{"formula": "aurostibite (gold diantimonide)", "xc": "revTPSS", "average volume per atom [Å³/atom]": 25, "lab value": "volume 24.60 Å³/atom (diffraction)"}
{"formula": "metallic lead", "sg": "No. 225", "xc": "PBE", "average volume per atom [Å³/atom]": 32, "lab value": "volume 30.32 Å³/atom (diffraction)"}
{"formula": "Cs3LuH3Br3", "sg": "R3m", "case": "at 1 GPa", "xc": "PBEsol", "average volume per atom [Å³/atom]": 29}
{"formula": "Fe2Ni", "sg": "No. 164", "case": "biaxially strained by +1% in the (0001) plane", "xc": "PET-OMat-S (machine-learned potential)", "average volume per atom [Å³/atom]": 12}
{"formula": "ZrSnS2Se2", "sg": "C2", "case": "+3% uniaxial strain along [010]", "xc": "PBEsol", "remark": "doubtful: it relaxed to a cell whose proportions differ from the given one's by over 8%", "average volume per atom [Å³/atom]": 29}
{"formula": "chromium orthoniobate", "sg": "No. 119", "case": "biaxially strained by +3% in the (001) plane", "xc": "PET-OMat-S (machine-learned potential)", "average volume per atom [Å³/atom]": 13}
{"formula": "InGaSeTe", "sg": "No. 160", "case": "biaxially strained by +3% in the (0001) plane", "xc": "LDA", "average volume per atom [Å³/atom]": 29}
{"formula": "LiCuIn2Se4", "sg": "No. 82", "case": "biaxially strained by -3.6% in the (001) plane", "xc": "PET-OMAD-S (machine-learned potential)", "average volume per atom [Å³/atom]": 24}